Computed values

Q: What does HSE12s+SOC give for a sheet of HfPt3Se8 (C2/m) (2 layers) (remark: doubtful: this k-mesh is coarse for a metal)?
A: The electron affinity (EA) is 4.65 eV.

Task: estimate the HSE06@PBE result for the (1 0 0) surface of orthorhombic zirconium diselenide (ZrSe2) (Pca21) (film thickness 10.0 Å).
Answer: electron affinity (EA) 2.83 eV
As measured, ZrSe2 (P-3m1) has an electron affinity of 5.02 eV ((001) face, photoemission threshold minus known band gap).